Computed values

## CsCl-type IrAl, +0.75% biaxial strain in the (111) plane
GW (G0W0@PBE) results
remark: doubtful
DOS near EF (about ±0.2 eV): 0.243 states/eV per atom
average Fermi velocity: 4.162 10⁵ m/s

## TaNbWMo in F-43m, +1.5% uniaxial strain along [001]
r2SCAN meta-GGA results
volume per atom: 17 Å³ per atom

## PbMg7S6Se2 in P3m1
GGA-PBEsol results
calculated direct band gap: 1.839 eV

## Ta2W2Co in I4/mmm
r2SCAN meta-GGA results
remark: not the ground state
K0: 249 GPa

## TiCo4Ga3 in Pmmm
GGA-PBEsol results
calculated band gap: 0.0 eV

## Y4Si5Ge in C2/m, -1% uniaxial strain along [001]
BEEF-vdW results
DOS near EF (about ±0.2 eV): 0.275 states/eV per atom

## ScCr2AlO6 in R3, +1.6% uniaxial strain along [0001]
LDA+U results
volume per atom: 10 Å³ per atom

## PbNb6Se16 in Amm2
SevenNet-l3i5 (machine-learned potential) results
remark: without LO-TO splitting
highest Γ-point phonon frequency: 256 1/cm

## Fe3Mn2Ni in C2/m, at 9 GPa
PBEsol+SOC results
DOS near EF (about ±0.2 eV): 1.084 states/eV per atom
largest atomic spin magnetic moment: 0.836 μ_B
maximum on-site orbital magnetic moment (absolute value): 0.021 μ_B

## Sc2Pt6B in Fm-3m
HSE06 hybrid DFT results
remark: doubtful: the average over energy may be far from the value at the Fermi level itself, and can even change the other way
DOS near EF (about ±0.2 eV): 0.602 states/eV per atom

## Nb2Pt2S7Te in Pm
HSE06+D3(BJ) results
calculated direct band gap: 1.125 eV

## Cd2PbS3 in P-3m1
HSE06 hybrid DFT results
calculated direct band gap: 1.991 eV

## CoB2 in Pmmn
SG4 results
volume per atom: 8 Å³ per atom

## Li7Al in P-1
HSE06 hybrid DFT results
formation energy per atom: -0.1 eV per atom

## SrZnIn in C2/m
DFT-LDA results
calculated band gap: 0.0 eV

## ScHfP2 in P4/mmm
GGA-PBEsol results
wavenumber of the lowest-lying optical phonon at the Brillouin zone centre (negative if imaginary): 122.6 1/cm

## B6PBi3Sb2 in P3m1, +2.4% uniaxial strain along [1-100], other dimensions held
vdW-DF2 results
strain energy Es: 5.022 meV per atom
uniaxial tensile stress (negative in compression): 3.357 GPa

## Ti3Cr2C2N3 in I4mm, at 4 GPa
r2SCAN meta-GGA results
DOS near EF (about ±0.2 eV): 0.247 states/eV per atom
near-EF spin polarization: 15.63 %
largest atomic spin magnetic moment: 2.761 μ_B

## Pb5SnS5Se in P3m1
DFT-LDA results
remark: doubtful: the gap is so narrow that the bands may be crossed or inverted
calculated direct band gap: 0.063 eV

## W4GaGeC2 in P-6m2
TM results
DOS near EF (about ±0.2 eV): 0.470 states/eV per atom

## PtIrCu2Al2 in Fmm2
optB88-vdW results
formation energy per atom: -0.2 eV per atom

## Cs2PdHg2Cl8 in C2/m
SevenNet-l3i5 (machine-learned potential) results
remark: without LO-TO splitting
highest Γ-point phonon frequency: 335 1/cm

## LiAg2NbSe4 in P-42m
MS-B86bl results
remark: doubtful
harmonic average of the effective mass of holes over crystal directions: 0.711 m_e

## Pd2Cd in P63/mmc
PET-MAD-S 1.6 (machine-learned potential) results
volume per atom: 17 Å³ per atom

## Ti2TaCr in P4/mmm
RPA@r2SCAN results
formation energy per atom: 0.1 eV per atom

## Fe14AlGa in Cmmm
WC results
magnetization M: 1.8 μB/atom

## V15Fe in Cmmm, at 8 GPa
PET-MAD-S 1.6 (machine-learned potential) results
volume per atom: 12 Å³ per atom

## Sc2O3 in R3m
DFT-LDA results
formation energy per atom: -3.8 eV per atom
lab value: Sc2O3 (Ia-3): formation enthalpy = -1906.7 kJ/mol (298 K)

## Zr3C2 in P4/mbm
MACE-MPA-0 (machine-learned potential) results
wavenumber of the lowest-lying optical phonon at the Brillouin zone centre (negative if imaginary): 106.3 1/cm

## Ca4TeSF4 in Cmmm, +2.4% uniaxial strain along [010]
GGA-PBEsol results
photon energy at which the absorption coefficient reaches 10 μm⁻¹: 3.087 eV
589 nm reflectivity: 16.94 %
n at 589 nm: 2.399
extinction coefficient k at 589 nm: 0.000
n at 193 nm: 1.474
extinction coefficient k at 193 nm: 1.568

## K2GeF6 in Fm-3m
r2SCAN meta-GGA results
volume per atom: 15 Å³ per atom
lab value: K2GeF6 (P-3m1): volume = 14.13 Å³/atom (diffraction)

## C15 NbCr2 in Fd-3m, +2% uniaxial strain along [110]
r2SCAN meta-GGA results
theoretical density: 7.936 g/cm^3
mean NN distance: 2.565 Å
minimum first-shell distance around Cr: 2.432 Å
longest Cr–neighbour distance in the first coordination sphere: 2.487 Å
strain averaged over the two transverse directions: -0.758 %
lab value: unstrained NbCr2 (Fd-3m): density = 7.76 g/cm³